First-principles data

compound	space group	system	functional	remark	result	measured
LaPd2Ge2 (lanthanum palladium germanide)	I4/mmm, tetragonal	at 4 GPa	DFT-LDA	-	calculated band-gap energy 0.00 eV	LaPd2Ge2 (I4/mmm) at ambient pressure: band gap = 0 eV (a metal, no gap)
GaSBr	Pmmn	-3.6% uniaxial strain along [010]	PBE+D3(BJ)	doubtful	average high-frequency dielectric constant 6.357; direction-averaged n(0) 2.521	-
InTe (indium monotelluride)	R3m, rhombohedral	-	HSE06@PBE	-	calculated smallest direct gap 0.662 eV	InTe (tetragonal TlSe-type, I4/mcm): band gap = 0.4 eV (77 K, scanning tunnelling spectroscopy)
RhCo	P-6m2	+3% biaxial strain in the (0001) plane, other dimensions held	DFT (PBEsol)	-	mean NN distance 2.591 Å; minimum first-shell distance around Co 2.591 Å; maximum first-shell Co–neighbour separation r_max 2.698 Å	-
WHfS2Te2	P3m1, trigonal	-	rVV10	-	calculated band-gap energy 0.00 eV	-
intermetallic AgMo3	Pm-3m, cubic	-	PET-OMAD-S (machine-learned potential)	-	speed of sound (longitudinal, polycrystalline) 5.623 km/s; transverse acoustic velocity v_T in polycrystalline form 2.740 km/s; θ_D from elastic constants 368.6 K	-
Ge2SbScTe5	P3m1, trigonal	-	rev-vdW-DF2	-	V/N 29.1 Å^3/atom	-
AgLu2Ge2 (silver lutetium germanide)	P4/mbm, tetragonal	-	PET-OMat-S (machine-learned potential)	-	elastic stiffness c44 66.12 GPa; Hill-averaged Poisson ratio 0.233; speed of sound (longitudinal, polycrystalline) 3.996 km/s; transverse acoustic velocity v_T in polycrystalline form 2.357 km/s; θ_D from elastic constants 283.3 K	-